| Crystal | Symmetry | Case | Functional | Remark | Result | experiment |
|---|---|---|---|---|---|---|
| monoclinic Be₂Ge₂As₃P | C2 | interstitial H atom (Hᵢ) | r2SCAN with HSE06 band edges | - | transition level above valence band (+1/-1) 0.93 eV; transition level below conduction band (+1/-1) 0.40 eV | - |
| cubic Zn₂Ti₃O₈ | - | Zn-on-Ti antisite (Zn_Ti) | DD-RSH-CAM | further charges may be stable | transition level above valence band (0/-1) 1.57 eV; transition level below conduction band (0/-1) 4.24 eV; transition level above valence band (-1/-2) 1.70 eV; transition level below conduction band (-1/-2) 4.11 eV | - |
| cubic Laves phase YFe₂ | - | (110) slab, terminated by Fe over YFe and, on the other side, terminated by YFe over Fe | DFT-r2SCAN | - | mean surface energy 1.62 J/m²; mean tensile surface stress averaged over directions 0.6 N/m | - |
| Cu2MgSnTe4 | I-42m | (101) surface, ending in half a plane of Mg over Te, from the bulk band edges | DFT-HSE06 | - | electron affinity 4.70 eV | - |
| ZnO (zinc oxide) | - | Zn-site Ir (Ir_Zn) | r2SCAN with HSE06 band edges | further charges may be stable | transition level above valence band (+3/+2) 0.70 eV; transition level below conduction band (+3/+2) 1.83 eV; transition level below conduction band (+2/+1) 0.68 eV | - |
| hexagonal Pt-Sn compound Pt₂Sn₃ | P6₃/mmc | neutral Pt vacancy (V_Pt), Pt-rich regime | DFT-r2SCAN | - | unrelaxed formation energy 2.15 eV; change of net moment 0.0 μB | - |
| triclinic C₁₇H₁₅N₃O₄S | P-1 | O-site Cl (Cl_O), Wyckoff position 2i (0.48, 0.56, 0.74) | DFT-HSE06 | - | transition level above valence band (+1/0) 0.37 eV; transition level below conduction band (+1/0) 2.56 eV; transition level above valence band (0/-1) 2.84 eV; transition level below conduction band (0/-1) 0.10 eV | - |
| 2H-SnS₂ | P-3m1 | S-site F (F_S) | DD-RSH-CAM | further charges may be stable | transition level above valence band (+1/0) 2.25 eV; transition level below conduction band (+1/0) 0.44 eV; transition level above valence band (0/-1) 2.47 eV; transition level below conduction band (0/-1) 0.22 eV | - |
| tetragonal KBi₄F₁₃ (potassium bismuth fluoride) | I-4 | F-site S (S_F), Wyckoff position 8g (0.12, 0.77, 0.28), chemical potential limit giving the lowest defect formation energy | r2SCAN with HSE06 band edges | further charges may be stable | formation energy with Fermi level in mid gap 1.61 eV | - |
| CsNa2Si17 | Fd-3m | (100) surface, ending in 2 Na over 2 Si | DFT-r2SCAN | - | work function 3.13 eV | - |
| monoclinic V₂O₃(SeO₃)₂ | P2₁/c | vanadium-site Ti (Ti_V), reduced coordinates (0.39, 0.13, 0.63), position 4e | r2SCAN+rVV10 with HSE06 band edges | - | zero phonon line (electron capture at charge 0) 2.31 eV; relaxation energy (electron capture at charge 0) 0.79 eV; mean phonon energy (electron capture at charge 0) 84 meV; lower bound on the Huang Rhys factor (electron capture at charge 0) 9.4; classical barrier to nonradiative capture (electron capture at charge 0) 0.73 eV; emission peak if radiative (electron capture at charge 0) 1.52 eV | - |
| rhombohedral Ni₂Fe₃Sn(PO₄)₆ | R3 | - | DFT-r2SCAN | - | states at Fermi level with spin-orbit coupling 0.16 per eV per atom | - |
| zircon-type TaBO₄ | - | neutral O vacancy (V_O), O-rich regime | DFT-r2SCAN | - | defect formation energy 6.06 eV | - |
| Sr2CrN3 | P-1 | Si on N's site, site 2i at 0.31 0.92 0.49 | r2SCAN with HSE06 band edges | - | unpaired electrons (charge +1) 0.00; unpaired electrons (charge 0) 1; unpaired electrons (charge -1) 0.00 | - |
| monoclinic KBOF₂ | P2₁/c | self-trapped hole polaron | DFT-r2SCAN | - | trapping energy 1.57 eV; level above valence band 3.69 eV; distortion energy 2.12 eV | - |
| triclinic V₆O₁₁ (vanadium oxide) | P-1 | - | r2SCAN+U | - | volume 10.1 Å³ per atom | volume = 10.00 Å³/atom (diffraction) |